Within GGA-PBE, neutral Vac(Mo) in MoRu (P-6m2) (simulation box of 36 atoms) is found to have an average displacement of first-nearest-neighbor atoms away from the defect site of -0.031 Å and a greatest distance moved by any host atom of 0.059 Å.
Within PBE+D3(BJ), Re(Mo) (site 2 of 2) in WMo3S8 (P-6m2) (16.7% Re doping) (remark: doubtful) is found to have a total magnetization of the cell of 0.438 μB and a highest spin magnetic moment among all atomic sites of 0.325 μB.
Within r²SCAN+D3(BJ)-ATM, neutral Vac(Mo) in NbWMo (P3m1) (simulation box of 27 atoms) is found to have a near-Fermi-level density of states (DOS, window half-width ≈ 0.4 eV) of 0.612 states/eV per atom.
B20 RhGe (P213) was studied in GGA-PBEsol (remark: doubtful), where its near-Fermi-level density of states (DOS, window half-width ≈ 0.2 eV) equals 0.213 states/eV per atom.
Within GGA-PBEsol, beta-magnesium orthosilicate is found to have a length of lattice vector a of 5.712 Å, a lattice parameter b of 11.46 Å and a cell parameter along the c axis of 8.261 Å. Experimentally, Mg2SiO4 (Imma) has a = 5.692, b = 11.46, c = 8.253 Å (single crystal, single-crystal X-ray diffraction, on the paper's own axes).
NiCuAl2 (P4/mmm) was studied in PET-OMat-S (machine-learned potential), where its arithmetic mean of the Voigt and Reuss shear moduli equals 55.81 GPa, its E_VRH equals 147.4 GPa, its C11 equals 170.0 GPa, its C12 equals 123.2 GPa, its C13 equals 121.1 GPa and its C33 equals 163.5 GPa.
thortveitite-type yttrium pyrosilicate was studied in optB88-vdW, where its theoretical maximum bandgap in the neighbourhood of the Fermi energy equals 4.923 eV and its theoretical HOMO-LUMO energy gap ΔEHL equals 4.923 eV.
Within HSE06 hybrid DFT, a nanosheet of CdSnCl6 is found to have an ionization potential of 8.99 eV.
Within r2SCAN meta-GGA, Si4GeC3 (P-43m) (remark: doubtful: it includes the strain energy of another functional's geometry) is found to have an energy of mixing ΔE_mix (reference states: SiC and SiGe, both in space group F-43m) of 427.5 meV atom⁻¹.
Within r²SCAN+rVV10, P(Se) (next to 3 W) in NbWSe4 (P-6m2) (25% P doping) is found to have a length of lattice vector a of 3.399 Å, a cell parameter along the c axis of 12.53 Å, a mean dopant–neighbour distance over the 3 closest atoms of 2.402 Å and a volume change per atom of -2.528 %.
Hf(Nb) (site 1 of 2) in Ta2Nb2AsP3 (C2) (25% Hf doping) was studied in GGA-PBE, where its length of lattice vector a equals 4.790 Å, its lattice parameter b equals 11.59 Å, its cell parameter along the c axis equals 4.791 Å, its mean dopant–neighbour distance over the 6 closest atoms equals 2.615 Å and its volume change per atom equals 1.634 %.
A nanosheet of W2S3Se (Pm) (2-layer stack) was studied in r²SCAN+D3(BJ) (remark: doubtful), where its EA equals 3.88 eV.